Calculated properties

compound  space group  case  theory  remark  mean atomic volume [Å³/atom]  measured
NaMgHBr2  Pmmm, no. 47  at 1 GPa  CHGNet 0.3.0 (machine-learned potential)  -  21.6  -
Au2ZnGeS4  I-42m, no. 121  -  SevenNet-l3i5+D3(BJ) (machine-learned potential)  -  21.4  -
AlN  -  -1.5% biaxial strain in the (11-20) plane  PBE  -  10.4  unstrained AlN (P63mc): volume = 10.43 Å³/atom (diffraction)
ZrSiO4  P4/mmm, no. 123  -  SevenNet-l3i5 (machine-learned potential)  -  9.6  ZrSiO4 (I41/amd): volume = 10.91 Å³/atom (diffraction)
WMoSe4  Pmma, no. 51  +1% biaxial strain in the (001) plane  r2SCAN+D3(BJ)  -  20.9  -
BSb  F-43m, no. 216  -  PBEsol  -  17.8  -
cubic LiNbO3  -  -  PBE  -  12.4  LiNbO3 (R3c): volume = 10.61 Å³/atom (293 K, diffraction)
CoAl3  P4/mmm, no. 123  -  PBE  -  14.2  -
SbGaN2  P3m1, no. 156  -  PBE  -  17.0  -
Cu3Ag3Sn2  P4mm  -  PET-OMAD-S (machine-learned potential)  -  16.3  -
W6ZnSiS6  P-6, no. 174  -  PBE  -  17.8  -
WMoS3Te  P3m1  -  PBE+D3(BJ)  -  18.8  -
Cd2Sn2S3Te  Pmmm, no. 47  at 2 GPa  PBE  -  24.0  -
Mo3Fe3N  Fd-3m, no. 227  -3% uniaxial strain along [110]  MACE-MPA-0 (machine-learned potential)  not the ground state  11.9  -
LiCdCoF6  P-31c, no. 163  spins ferromagnetic  PBEsol  -  11.9  -
Zn2SSe  Amm2, no. 38  -  r2SCAN+rVV10  -  19.8  -